Computed values

* antifluorite dilithium oxide: DFT-PBEsol volume 8.0 Å³ per atom [expt.: volume 8.18 Å³/atom (diffraction)]
* Sb4S4BrI3 (Pm, #6), ε_[001] = -0.5%, uniaxial: PBE+D3(BJ) volume 28.1 Å³ per atom
* Ti2PtPdSi4 (Pm, #6): PET-MAD-S 1.6 (machine-learned potential) volume 14.9 Å³ per atom
* Cd3ZnTe2Se2 (Cmm2, #35): PET-OMAD-S (machine-learned potential) volume 29.5 Å³ per atom
* Ge3Sn (P-4m2): GFN1-xTB (tight binding) volume 26.1 Å³ per atom
* Sn2Ge3Si3 (P3m1), at 8 GPa: DFT (LDA) volume 21.3 Å³ per atom
* RuSi2 (I4/mmm): DFT-PBEsol volume 13.0 Å³ per atom
* fcc nickel: DFT-PBE volume 10.9 Å³ per atom [expt.: volume 10.94 Å³/atom (diffraction)]
* Ni2TeCS2 (P2_1, #4): DFT-PBE volume 15.9 Å³ per atom
* Co2Pt3Al5 (Cmmm): PET-OMat-S (machine-learned potential) volume 13.6 Å³ per atom
* Sr3Ru2O5Br2 (I4/mmm, #139): DFT-PBEsol volume 16.7 Å³ per atom
* BaMnSb2 (I4/mmm, #139), ε_[001] = -0.75%, uniaxial: r2SCAN+rVV10 volume 30.3 Å³ per atom [expt.: unstrained BaMnSb2 (I4/mmm): volume 31.22 Å³/atom (diffraction)]
* germanium-IV: LAK volume 22.6 Å³ per atom [expt.: Ge (Fd-3m): volume 22.63 Å³/atom (298 K, diffraction)]
* GeSi3O8 (Immm, #71), biaxial ε_∥ = +0.75%, (001) plane: DFT-PBE volume 8.7 Å³ per atom
* RuO2 (P42/mnm), -3.6% biaxial strain in the (001) plane: DFT-PBEsol volume 9.8 Å³ per atom [expt.: unstrained RuO2 (P42/mnm): volume 10.46 Å³/atom (diffraction)]
* Ba2SnTiO6 (P4/mmm, #123), biaxial ε_∥ = +1%, (110) plane: DFT-PBE volume 14.1 Å³ per atom